Simulation summary

[GGA-PBEsol] InGaAl2P4 in P3m1: volume = 22 Å^3/atom
[SevenNet-0 (machine-learned potential)] tetragonal barium titanate, -1.5% biaxial strain in the (100) plane: volume = 13 Å^3/atom; vs lab value: unstrained BaTiO3 (P4mm): volume 12.81 Å³/atom (298 K, diffraction)
[GGA-PBEsol] WTeCrMoSe12 in P4: volume = 30 Å^3/atom
[GGA-PBE] silver gallium telluride (AgGaTe2) in P4/mmm, at 1 GPa: volume = 25 Å^3/atom; vs lab value: AgGaTe2 (I-42d) at ambient pressure: volume 29.51 Å³/atom (diffraction)
[WC] cuprous oxide (Cu2O) in Pn-3m: volume = 13 Å^3/atom; vs lab value: volume 12.97 Å³/atom (diffraction)
[GGA-PBEsol] WTiO4 in Cmmm, at 8 GPa: volume = 10 Å^3/atom
[MACE-MPA-0 (machine-learned potential)] Ba2CoSe2O6Cl2 in Pnnm, -0.5% uniaxial strain along [010]: volume = 19 Å^3/atom; vs lab value: unstrained Ba2CoSe2O6Cl2 (Pnnm): volume 17.72 Å³/atom (293 K, diffraction)
[r²SCAN] Ge7Se6Te in C2/m, at 4.5 GPa: volume = 21 Å^3/atom
[EAM (force field)] bcc iron: volume = 12 Å^3/atom; vs lab value: volume 11.64 Å³/atom (10 K, diffraction)
[PET-MAD-S 1.6 (machine-learned potential)] In3Ga3Al2N8 in Cm, -1.5% biaxial strain in the (100) plane: volume = 12 Å^3/atom
[GGA-PBE] CdTiH3F3 in Pmmm: volume = 16 Å^3/atom
[GGA-PBE] Pt3PdGeSi3 in Pm, at 16 GPa: volume = 14 Å^3/atom
[SevenNet-0 (machine-learned potential)] Pt4Ni4GeSi7 in Pm, -3.6% biaxial strain in the (001) plane: volume = 14 Å^3/atom
[GGA-PBE] HfSi3C4 in P3m1, at 5 GPa: volume = 12 Å^3/atom
[GGA-PBE] TaTi3Si2Ge2 in Pmmm, +4.5% uniaxial strain along [010]: volume = 16 Å^3/atom
[SevenNet-l3i5 (machine-learned potential)] K2OsCl5Br in I4mm: volume = 29 Å^3/atom